Simulation summary

## CdPbSe₂ (R3̄m)
GGA-PBEsol results
compression modulus: 62 GPa

## ordered W₀.₅Mo₀.₅S₁.₂₅Se₀.₇₅, sheet
revPBE results
remark: doubtful
E_vac − E_CBM: 3.7 eV

## Ni₆Pd₃Fe₂Mn (Pm), -1.5% uniaxial strain along [001]
MACE-MPA-0 (machine-learned potential) results
E_strained − E_unstrained: 1.705 meV per atom
uniaxial stress (tension positive): -2.881 GPa

## rock-salt GeC (Fm-3m), +3% biaxial strain in the (001) plane
DFT-LDA results
cell volume per atom: 11 Å^3/atom

## WNi2Al (Fm-3m), at 4 GPa
GGA-PBE results
computed electronic band gap: 0.0 eV

## BaSrRu2O6 (Amm2), -0.5% biaxial strain in the (010) plane
SevenNet-l3i5 (machine-learned potential) results
cell volume per atom: 13 Å^3/atom

## molybdenum diselenide (MoSe₂), sheet
r2SCAN+rVV10+SOC results
remark: without LO-TO splitting
highest optical phonon frequency at Γ: 356 cm^-1

## ordered Ga₀.₅Al₀.₅P₀.₂₅As₀.₇₅ (P4̄m2)
GGA-PBEsol results
remark: without LO-TO splitting
highest optical phonon frequency at Γ: 418 cm^-1

## ordered In₀.₂₅Ga₀.₇₅As₀.₅Sb₀.₅ (Amm2)
PET-OMat-S (machine-learned potential) results
polycrystalline shear modulus in the Voigt-Reuss-Hill approximation: 27.94 GPa
aggregate Young's modulus Y (VRH): 70.11 GPa
Hill-averaged Poisson ratio: 0.255
HV (empirical estimate): 4.219 GPa
polycrystalline longitudinal sound velocity: 4.024 km s⁻¹
isotropic aggregate VS: 2.308 km s⁻¹

## MnCoSb2As2 (Pm), at 4 GPa
GGA-PBEsol results
density of electronic states g(E) within roughly 0.2 eV on either side of the Fermi level: 0.614 states/eV per atom
near-EF spin polarization: -44.90 %
largest atomic spin magnetic moment: 0.951 Bohr magnetons

## tantala (Ta₂O₅) (Pmm2), -0.5% uniaxial strain along [100]
GGA-PBEsol results
directionally averaged hole effective mass (harmonic mean): 1.833 m0

## ordered YIn₁.₅Ga₀.₅N₃ (Pmm2), at 4 GPa
DFT-LDA results
computed electronic band gap: 0.0 eV

## NiAgPO₄ (Pnma)
PBE+U results
computed gap between occupied and unoccupied bands at the sampled k-points (may overestimate the band gap, reported as 0 below 0.1 eV): 1.84 eV

## PdCo (R3̄m)
GGA-PBE results
density of electronic states g(E) within roughly 0.2 eV on either side of the Fermi level: 1.067 states/eV per atom
avg. Fermi velocity vF: 3.624 10⁵ m/s
near-EF spin polarization: -73.92 %
largest atomic spin magnetic moment: 1.966 Bohr magnetons
experimental value: PdCo (phase not stated): ordered moment 1.97 μB (for Co, neutron diffraction)

## Sr2PbNbO6 (P4mm)
GGA-PBE results
enthalpy of formation: -2.3 eV atom⁻¹

## PbCdLa₃Ca₃ (R3̄m)
r2SCAN meta-GGA results
enthalpy of formation: -0.3 eV atom⁻¹

## yttrium niobate (YNbO₄) (P2₁/c)
HSE06@PBE results
computed minimum direct band gap: 4.087 eV
experimental value: YNbO4 (monoclinic fergusonite, C2/c): band gap 4.56 eV (powder, 300 K, diffuse reflectance)

## InAlO3 (R3c)
MACE-MPA-0 (machine-learned potential) results
C44: 84.39 GPa
Hill-averaged Poisson ratio: 0.269
polycrystalline longitudinal sound velocity: 6.954 km s⁻¹
isotropic aggregate VS: 3.909 km s⁻¹
Debye temperature from elastic constants: 590.3 K

## ordered BaZr₀.₅Hf₀.₅O₃ (P4/mmm)
SevenNet-l3i5 (machine-learned potential) results
cell volume per atom: 15 Å^3/atom

## Zr₂GaTlO₆ (Amm2)
GGA-PBE results
cell volume per atom: 15 Å^3/atom

## NiCo₂Fe₃ (P3̄m1)
SevenNet-0 (machine-learned potential) results
cell volume per atom: 12 Å^3/atom

## Zn₃SSeTe (Cm), -2.4% uniaxial strain along [010]
Stillinger-Weber (force field) results
E_strained − E_unstrained: 4.721 meV per atom
uniaxial stress (tension positive): -2.685 GPa

## NbAs (I41md)
r2SCAN meta-GGA results
cell volume per atom: 18 Å^3/atom
experimental value: volume 17.39 Å³/atom (diffraction)

## InSc₂N₃ (Immm), -3.6% uniaxial strain along [100]
r2SCAN meta-GGA results
cell volume per atom: 12 Å^3/atom

## InBN2 (Pmma)
rev-vdW-DF2 results
enthalpy of formation: 0.0 eV atom⁻¹

## Hf₂CS₂ (I4/mmm)
LDA (VWN) results
computed electronic band gap: 0.0 eV

## ordered In₀.₁₂₅Ga₀.₇₅Al₀.₁₂₅N (Cm), +3% uniaxial strain along [100]
GFN1-xTB (tight binding) results
E_strained − E_unstrained: 5.399 meV per atom
uniaxial stress (tension positive): 4.298 GPa

## MgPbSe₂ (P3m1)
GGA-PBEsol results
computed electronic band gap: 1.0 eV

## ordered In₀.₅Ga₀.₅Sb (P3m1)
SevenNet-l3i5 (machine-learned potential) results
polycrystalline shear modulus in the Voigt-Reuss-Hill approximation: 14.42 GPa
aggregate Young's modulus Y (VRH): 37.99 GPa
C11: 57.50 GPa
C12: 27.39 GPa
C13: 21.30 GPa
C33: 56.61 GPa

## HgSiCSe, sheet, +3% biaxial strain in its plane
GGA-PBE results
remark: without LO-TO splitting
highest optical phonon frequency at Γ: 762 cm^-1

## In8P5As3 (Pm)
r2SCAN meta-GGA results
remark: doubtful: it includes the strain energy of another functional's geometry
enthalpy of formation: -0.4 eV atom⁻¹

## SnGeO4 (Pnc2)
PBE0@PBE results
computed electronic band gap: 3.4 eV